{"formula": "delta-NiIn", "case": "(110) slab", "xc": "r²SCAN", "remark": "on (110), O next to In, H to Ni", "r2SCAN H₂O* dissociation barrier [eV]": 1.06, "r2SCAN E_act for surface dissociation of H₂O (gas-phase initial state) [eV]": 0.82, "TS energy for H₂O bond scission calculated with the r2SCAN meta-GGA [eV]": 0.815}
{"formula": "Hf4SiN3", "sg": "P63/mmc", "xc": "r²SCAN", "net spin moment [μB/atom]": 0.00}
{"formula": "Sm₂Mg₂Zn₁₅", "sg": "R3̄m, #166", "xc": "r²SCAN", "remark": "4f moments left out", "net spin moment [μB/atom]": 0.00}
{"formula": "InGeTe", "sg": "R3̄m, #166", "xc": "r²SCAN", "density [g/cm3]": 5.41, "energy above the lowest-energy combination of other phases [meV/atom]": 40, "cohesive energy of the solid [eV per atom]": 3.13, "total DOS at the Fermi energy [per eV per atom]": 0.01}
{"formula": "As₂SeS₂", "sg": "P2₁/c, #14", "case": "start: r²SCAN", "xc": "GW (G0W0 from r2SCAN)", "computed electronic band gap [eV]": 2.01, "observed": "As2SeS2 (amorphous): optical gap 2.1 eV"}
{"formula": "orthorhombic LaTiO3", "sg": "Pnma", "xc": "r2SCAN+U", "modulus of rigidity [GPa]": 66, "tensile modulus [GPa]": 174}
{"formula": "Zr₅Al₃", "sg": "I4/mcm, #140", "case": "(100) slab", "xc": "r²SCAN", "surface formation energy [J m⁻²]": 1.98}
{"formula": "Ag2CdGeSeS3", "sg": "Cm", "xc": "HSE", "net spin moment [μB/atom]": 0.00}
{"formula": "Ruddlesden-Popper Sr₃Cr₂O₇", "xc": "HSE", "mean atomic volume [Å3/atom]": 12.1}
{"formula": "InTaS2", "sg": "P-6m2", "xc": "GGA-PBEsol", "modulus of rigidity [GPa]": 31, "tensile modulus [GPa]": 81}
{"formula": "ordered GeTe₀.₂₅Se₀.₇₅", "sg": "R3m, #160", "case": "(101̄1) slab", "xc": "r2SCAN+rVV10", "surface formation energy [J m⁻²]": 0.39}
{"formula": "Nb48C16As", "sg": "P1", "case": "no spin", "xc": "r²SCAN", "density [g/cm3]": 7.84, "cohesive energy of the solid [eV per atom]": 7.00, "total DOS at the Fermi energy [per eV per atom]": 0.492}
{"formula": "VNi₇Si₁₆", "sg": "Fm3̄m, #225", "xc": "r²SCAN", "ΔH_f [eV per atom]": -0.29}
{"formula": "CuC2H4SI", "sg": "P4/n", "xc": "HSE", "computed minimum vertical gap between the valence and conduction bands [eV]": 2.76}
{"formula": "cubic CaSiO3 perovskite", "sg": "Pm-3m", "xc": "r²SCAN", "density [g/cm3]": 4.24, "energy above the lowest-energy combination of other phases [meV/atom]": 195, "cohesive energy of the solid [eV per atom]": 6.14, "observed": "density 4.25 g/cm³ (perovskite)"}
{"formula": "Hf5Ge3", "sg": "P63/mcm", "case": "(10-12) surface", "xc": "GGA-PBEsol", "vacuum work function [eV]": 4.01}
{"formula": "Ag₂SiS₃", "sg": "P2₁/c, #14", "xc": "DD-r2SCANH with spin-orbit coupling", "offset of the lowest direct gap above the band gap computed with DD-r²SCANH [eV]": 0.19}
{"formula": "SnSb₂Te₄", "sg": "R3̄m, #166", "xc": "HSE06+D3", "mean atomic volume [Å3/atom]": 30.4, "observed": "volume 31.94 Å³/atom (diffraction)"}
{"formula": "Ni₂Pb", "sg": "P6₃/mmc, #194", "xc": "r²SCAN", "mean atomic volume [Å3/atom]": 14.7}
{"formula": "RbYBr₄", "sg": "C2/c, #15", "xc": "r²SCAN", "ε_∞ (r2SCAN)": 2.53}
{"formula": "Sc₈Sb₄Te₃", "sg": "C2/m, #12", "xc": "r²SCAN", "ΔH_f [eV per atom]": -1.05}
{"formula": "ordered ZnSe₀.₈₇₅S₀.₁₂₅", "sg": "F4̄3m, #216", "case": "(110) slab", "xc": "r2SCAN+rVV10", "E_vac − E_CBM (semilocal DFT) [eV]": 4.06, "ionisation potential from a semi-local functional [eV]": 5.97}
{"formula": "ZnGaAlO₄", "sg": "Imma, #74", "xc": "HSE", "computed minimum vertical gap between the valence and conduction bands [eV]": 5.17, "computed band gap with SOC [eV]": 5.09, "density [g/cm3]": 5.43, "energy above the lowest-energy combination of other phases [meV/atom]": 7}
{"formula": "Ga4SbAs3", "sg": "P-43m", "case": "neutral Ga vacancy", "xc": "r2SCAN+rVV10", "M_tot(with vacancy) − M_tot(pristine) [μ_B]": 0.00}
{"formula": "olivine-type lithium cobalt arsenate", "xc": "r2SCAN+U", "modulus of rigidity [GPa]": 48, "tensile modulus [GPa]": 123}
{"formula": "NiCuAl", "sg": "P3̄m1, #164", "xc": "r²SCAN", "bulk elastic modulus [GPa]": 168}
{"formula": "CuMg₂GaS₄", "sg": "I4̄2m, #121", "xc": "HSE", "net spin moment [μB/atom]": 0.00}
{"formula": "W₃Si₄", "sg": "I4/mmm, #139", "case": "(103) slab", "xc": "DFT-LDA", "surface formation energy [J m⁻²]": 2.82}
{"formula": "NdVO₃", "sg": "P2₁/m, #11", "xc": "r2SCAN+U", "bulk elastic modulus [GPa]": 186}
{"formula": "alpha-lithium aluminate", "sg": "R3̄m, #166", "xc": "HSE", "computed minimum vertical gap between the valence and conduction bands [eV]": 8.57, "density [g/cm3]": 3.43, "energy above the lowest-energy combination of other phases [meV/atom]": -81, "observed": "density 3.41 g/cm³ (α)"}
{"formula": "Cs₂Bi₂O₅", "sg": "P1, #1", "xc": "r²SCAN", "modulus of rigidity [GPa]": 13, "tensile modulus [GPa]": 33}
{"formula": "CdBiAs", "sg": "P3m1, #156", "case": "(011̄1) slab", "xc": "r2SCAN+rVV10", "surface formation energy [J m⁻²]": 0.47}